DFT results

Crystal; Space group; System; Functional; Result; measured
AlInSrTe4; P4/nbm; -; r2SCAN, harmonic; "lowest optical phonon at Γ (negative if imaginary) by r2SCAN 43 cm⁻¹; highest phonon at Γ without the LO shift by r2SCAN 324 cm⁻¹; lowest phonon among the waves that double the cell (negative if imaginary) by r2SCAN 28 cm⁻¹; most imaginary phonon (negative, or 0 if there is none) by r2SCAN 0 cm⁻¹; top of the phonon spectrum by r2SCAN 334 cm⁻¹; mean phonon frequency by r2SCAN 122 cm⁻¹"; -
Nb3Ge2; P4/mbm; -; r2SCAN+rVV10, harmonic; "lowest optical phonon at Γ (negative if imaginary) by r2SCAN 83 cm⁻¹; highest phonon at Γ without the LO shift by r2SCAN 294 cm⁻¹; lowest phonon among the waves that double the cell (negative if imaginary) by r2SCAN 69 cm⁻¹; most imaginary phonon (negative, or 0 if there is none) by r2SCAN 0 cm⁻¹; top of the phonon spectrum by r2SCAN 301 cm⁻¹; mean phonon frequency by r2SCAN 189 cm⁻¹"; -
Pt3Bi2S2; I213; -; r2SCAN, harmonic; "lowest optical phonon at Γ (negative if imaginary) by r2SCAN 26 cm⁻¹; highest phonon at Γ without the LO shift by r2SCAN 352 cm⁻¹; lowest phonon among the waves that double the cell (negative if imaginary) by r2SCAN -6 cm⁻¹; top of the phonon spectrum by r2SCAN 352 cm⁻¹"; -
Na2MgCrF7; Imma; -; harmonic phonons (r2SCAN, with PBEsol+U's Born charges); "lowest optical phonon at Γ (negative if imaginary) by r2SCAN -10 cm⁻¹; highest phonon at Γ without the LO shift by r2SCAN 601 cm⁻¹; lowest phonon among the waves that double the cell (negative if imaginary) by r2SCAN -41 cm⁻¹; most imaginary phonon (negative, or 0 if there is none) by r2SCAN -41 cm⁻¹; top of the phonon spectrum by r2SCAN 657 cm⁻¹"; -
silicon monotelluride; Cmc21; -; r2SCAN+D4, harmonic; "lowest optical phonon at Γ (negative if imaginary) by r2SCAN 56 cm⁻¹; highest phonon at Γ without the LO shift by r2SCAN 506 cm⁻¹; lowest phonon among the waves that double the cell (negative if imaginary) by r2SCAN 22 cm⁻¹; most imaginary phonon (negative, or 0 if there is none) by r2SCAN 0 cm⁻¹; top of the phonon spectrum by r2SCAN 508 cm⁻¹; mean phonon frequency by r2SCAN 209 cm⁻¹"; -
AlSrGe; P-6m2; -; r2SCAN, harmonic; "lowest optical phonon at Γ (negative if imaginary) by r2SCAN 56 cm⁻¹; highest phonon at Γ without the LO shift by r2SCAN 359 cm⁻¹; lowest phonon among the waves that double the cell (negative if imaginary) by r2SCAN 17 cm⁻¹; top of the phonon spectrum by r2SCAN 360 cm⁻¹"; -
V4SnO12; C2; -; r2SCAN+rVV10, harmonic; "lowest optical phonon at Γ (negative if imaginary) by r2SCAN 69 cm⁻¹; highest phonon at Γ without the LO shift by r2SCAN 1061 cm⁻¹; lowest phonon among the waves that double the cell (negative if imaginary) by r2SCAN 16 cm⁻¹; most imaginary phonon (negative, or 0 if there is none) by r2SCAN 0 cm⁻¹; top of the phonon spectrum by r2SCAN 1078 cm⁻¹; mean phonon frequency by r2SCAN 415 cm⁻¹"; -
Ba3Lu2O5Te; P4/mmm; -; r2SCAN, harmonic; "lowest optical phonon at Γ (negative if imaginary) by r2SCAN 31 cm⁻¹; highest phonon at Γ without the LO shift by r2SCAN 702 cm⁻¹; lowest phonon among the waves that double the cell (negative if imaginary) by r2SCAN -41 cm⁻¹; most imaginary phonon (negative, or 0 if there is none) by r2SCAN -41 cm⁻¹; top of the phonon spectrum by r2SCAN 746 cm⁻¹"; -
Gd2MgPtO6; P21/c; element: O; harmonic phonons (r2SCAN, with PBEsol's Born charges); "lowest optical phonon at Γ (negative if imaginary) by r2SCAN 77 cm⁻¹; highest phonon at Γ without the LO shift by r2SCAN 660 cm⁻¹; lowest phonon among the waves that double the cell (negative if imaginary) by r2SCAN 56 cm⁻¹; most imaginary phonon (negative, or 0 if there is none) by r2SCAN 0 cm⁻¹; top of the phonon spectrum by r2SCAN 673 cm⁻¹; mean phonon frequency by r2SCAN 342 cm⁻¹"; -
HfTe4; P4/mcc; -; r2SCAN, harmonic; "lowest optical phonon at Γ (negative if imaginary) by r2SCAN 59 cm⁻¹; highest phonon at Γ without the LO shift by r2SCAN 166 cm⁻¹; lowest phonon among the waves that double the cell (negative if imaginary) by r2SCAN 24 cm⁻¹; most imaginary phonon (negative, or 0 if there is none) by r2SCAN 0 cm⁻¹; top of the phonon spectrum by r2SCAN 168 cm⁻¹; mean phonon frequency by r2SCAN 105 cm⁻¹"; -
Zn6Au4Sr; P-6m2; -; r2SCAN, harmonic; "lowest optical phonon at Γ (negative if imaginary) by r2SCAN 32 cm⁻¹; highest phonon at Γ without the LO shift by r2SCAN 176 cm⁻¹; lowest phonon among the waves that double the cell (negative if imaginary) by r2SCAN 26 cm⁻¹; most imaginary phonon (negative, or 0 if there is none) by r2SCAN 0 cm⁻¹; top of the phonon spectrum by r2SCAN 195 cm⁻¹; mean phonon frequency by r2SCAN 110 cm⁻¹"; -
PrRh5P2; Immm; -; r2SCAN, harmonic; "lowest optical phonon at Γ (negative if imaginary) by r2SCAN 60 cm⁻¹; highest phonon at Γ without the LO shift by r2SCAN 423 cm⁻¹; lowest phonon among the waves that double the cell (negative if imaginary) by r2SCAN -28 cm⁻¹; most imaginary phonon (negative, or 0 if there is none) by r2SCAN -28 cm⁻¹; top of the phonon spectrum by r2SCAN 423 cm⁻¹"; -
PbTiO3; R-3; -; r2SCAN+rVV10, harmonic; "lowest optical phonon at Γ (negative if imaginary) by r2SCAN 69 cm⁻¹; highest phonon at Γ without the LO shift by r2SCAN 696 cm⁻¹; lowest phonon among the waves that double the cell (negative if imaginary) by r2SCAN 31 cm⁻¹; most imaginary phonon (negative, or 0 if there is none) by r2SCAN 0 cm⁻¹; top of the phonon spectrum by r2SCAN 724 cm⁻¹; mean phonon frequency by r2SCAN 325 cm⁻¹"; PbTiO3 (tetragonal perovskite, P4mm): highest zone-centre phonon 626.8 cm⁻¹ (ceramic, 300 K, unpolarised Raman)
BaTe4O9; C2/c; -; r2SCAN, harmonic; "lowest optical phonon at Γ (negative if imaginary) by r2SCAN 21 cm⁻¹; highest phonon at Γ without the LO shift by r2SCAN 792 cm⁻¹; lowest phonon among the waves that double the cell (negative if imaginary) by r2SCAN 11 cm⁻¹; most imaginary phonon (negative, or 0 if there is none) by r2SCAN 0 cm⁻¹; top of the phonon spectrum by r2SCAN 793 cm⁻¹; mean phonon frequency by r2SCAN 314 cm⁻¹"; -
Au2BaSe2; I41/amd; -; r2SCAN, harmonic; "lowest optical phonon at Γ (negative if imaginary) by r2SCAN 23 cm⁻¹; highest phonon at Γ without the LO shift by r2SCAN 237 cm⁻¹; lowest phonon among the waves that double the cell (negative if imaginary) by r2SCAN -11 cm⁻¹; most imaginary phonon (negative, or 0 if there is none) by r2SCAN -11 cm⁻¹; top of the phonon spectrum by r2SCAN 247 cm⁻¹"; -
SrSi6N8; Imm2; -; r2SCAN, harmonic; "lowest optical phonon at Γ (negative if imaginary) by r2SCAN 84 cm⁻¹; highest phonon at Γ without the LO shift by r2SCAN 1118 cm⁻¹; lowest phonon among the waves that double the cell (negative if imaginary) by r2SCAN 44 cm⁻¹; most imaginary phonon (negative, or 0 if there is none) by r2SCAN 0 cm⁻¹; top of the phonon spectrum by r2SCAN 1177 cm⁻¹; mean phonon frequency by r2SCAN 561 cm⁻¹"; -